At the DFT-PBEsol level, Ag2 Cu2 Zn1 in I4/mmm, No. 139 shows a frequency of the lowest Γ-point optical mode (negative values denote imaginary frequencies) of 90.88 cm⁻¹.
According to HISS, Cu1 Si1 V2 in P4/mmm, No. 123 has a C33 of 356.6 GPa, a C44 of 123.7 GPa and a Voigt-Reuss-Hill Poisson ratio ν_VRH of 0.350.
According to DFT-PBEsol, C1 Cr1 N1 Ti1 in R3m, No. 160 (under an applied pressure of 7.5 GPa) has a net magnetization of 0.21 μ_B/atom.
At the DFT-HSE06 level, As1 Ga3 In1 N3 in Cm, No. 8 ((010) plane strained biaxially by +2%) shows a calculated band gap of 0.00 eV.
At the DFT-r2SCAN level, ScHfN in P3m1 shows a cell volume per atom of 15.8 Å^3/atom.
At the r2SCAN+D3(BJ)-ATM level, Al1 F1 O4 Sr3 in I4/mcm, No. 140 shows a cell volume per atom of 14.0 Å^3/atom.
According to r2SCAN+SOC, Zr2InC in R3m has a cell volume per atom of 18.4 Å^3/atom.
According to DFT-r2SCAN, Ge1 Mg4 O8 Si1 in P3m1, No. 156 has a direction-averaged hole mass m_h (harmonic mean) of 3.886 m0, a highest Γ-point phonon frequency of the simulation cell of 952.6 cm⁻¹ and a mixing energy relative to Mg2SiO4 and Mg2GeO4 in the P-3m1 structure of 1.206 meV per atom.
At the MACE-MPA-0 (machine-learned potential) level, Hf2ZrGeO8 in I-4 shows a frequency of the lowest Γ-point optical mode (negative values denote imaginary frequencies) of 97.39 cm⁻¹.
According to DFT-r2SCAN, Ge1 La2 Ni8 Si1 in Immm, No. 71 has an electronic density of states near the Fermi level (within about 0.4 eV) of 0.604 states/eV per atom.
According to DFT-PBEsol, Cl6 In1 Sr2 Tl1 in R3, No. 146 has a ΔE_f of -1.86 eV atom⁻¹.
At the vdW-DF-cx level, delafossite ScCuO2 in R-3m (-3.6% uniaxial strain along [0001]) shows an E_strained − E_unstrained of 16.16 meV per atom and a uniaxial stress σ (positive in tension) of -11.09 GPa.
According to r2SCANh, vacancy-ordered double perovskite Cs2ZrBr6 in Fm-3m has a calculated band gap of 3.87 eV. Measurements on Cs2ZrBr6 (Fm-3m) find an optical gap of 3.76 eV (nanostructure, UV-visible absorption onset).
According to DFT-PBEsol, ZrAlN2 in I41/amd (on the lattice of NbAlN2) has an electron-phonon resistivity at 300 K of 11.2 micro-ohm cm.
At the DFT (LDA) level, Cl3 P1 Sr3 in Pm-3m, No. 221 shows a ΔE_f of -2.21 eV atom⁻¹.
According to DFT-r2SCAN, Hg1 Mg3 S8 Zn4 in P3m1, No. 156 has a direction-averaged hole mass m_h (harmonic mean) of 0.614 m0.